[HSE06+D3] stibnite Sb2S3 (Pnma), -1% uniaxial strain along [001]: V/N = 24.5 Å³ per atom; vs experiment: unstrained Sb2S3 (Pnma): volume = 24.22 Å³/atom (128 K, diffraction)
[DFT (r2SCAN)] LaRh2NiB (P4/mmm): N(E) within ~0.4 eV of EF = 0.221 states/eV per atom
[PET-OMat-S (machine-learned potential)] Ca4SeTe3 (#160): V/N = 42.5 Å³ per atom
[DFT-PBEsol] CdAg6Al (#123): bulk modulus B0 = 113 GPa